First-principles data

Within GGA-PBEsol, the ZnHgSeTe(11-20) surface (space group #160) (6.4 Å thick layer) is found to have a valence band maximum below the vacuum level of 5.28 eV.
the L12-ordered Fe3Pt(111) surface (4.2 Å thick layer) was studied in WC, where its workfunction equals 4.81 eV.
the CdZn2S2Se(100) surface (space group #119) (5.9 Å thick layer) was studied in r²SCAN, where its theoretical band gap equals 2.26 eV.
Within PET-OMat-S (machine-learned potential), Sn2Si3CGe4 (space group #8) is found to have a lowest ω_opt(Γ) (< 0 if imaginary) of 48.87 1/cm.
Within revPBE, the FePd(11-20) surface (space group #166) (9.5 Å thick layer) is found to have a theoretical band gap of 0.00 eV.
Within GGA-PBE, the CaMn2P2(11-20) surface (space group #164) (5.6 Å thick layer) is found to have a workfunction of 3.09 eV.
Within GGA-PBE, a Se-on-P substitution (Se_P) (next to 3 Ag and 6 Ca) in Ca3Ag3P2Bi (space group #143) (1 in every 6 substituted) is found to have a unit-cell edge length a of 7.385 Å, a lattice parameter c of 4.364 Å, a mean dopant-site bond length (CN = 9) of 3.081 Å and a volumetric strain based on volume per atom of 2.255 %.
A neutral Ru monovacancy (V_Ru) in SrRuO3 (space group #63) (simulation box of 30 atoms) was studied in optB88-vdW, where its density of states within about 0.4 eV of the Fermi energy equals 0.727 states/eV per atom.
SnGe3S2Te2 (space group #6) was studied in GGA-PBEsol, where its electron band mass equals 0.17 m_e.
In experiments on LaInO3 (Pnma), the volume is 13.97 Å³/atom (295 K, diffraction). Within SevenNet-0 (machine-learned potential), LaInO3 (space group #167) is found to have a mean atomic volume of 14.5 Å3/atom.
In (space group #229) was studied in PW91, where its density of states within about 0.4 eV of the Fermi energy equals 0.455 states/eV per atom.
the B2 RhAl(110) surface (8.5 Å thick layer) was studied in DFT-LDA, where its theoretical band gap equals 0.00 eV.
Cl substituting for Se (site 2 of 8) in InGa5Al2Se8 (space group P3m1) (4.17% Cl) was studied in PBE+D3(BJ), where its unit-cell edge length a equals 3.801 Å, its lattice parameter c equals 32.16 Å, its mean dopant-site bond length (CN = 3) equals 2.563 Å and its volumetric strain based on volume per atom equals 0.010 %.
CuAu-type LiBi was studied in r²SCAN, where its density of states within about 0.4 eV of the Fermi energy equals 0.312 states/eV per atom.
the NiAs-type FeTe(11-20) surface (4.0 Å thick layer) was studied in GGA-PBEsol, where its magnetization M equals 0.73 μ_B/atom.
Cd6Te5Se (space group #157) was studied in GGA-PBEsol (remark: doubtful: it includes the strain energy of another functional's geometry), where its enthalpy of formation equals -0.38 eV per atom.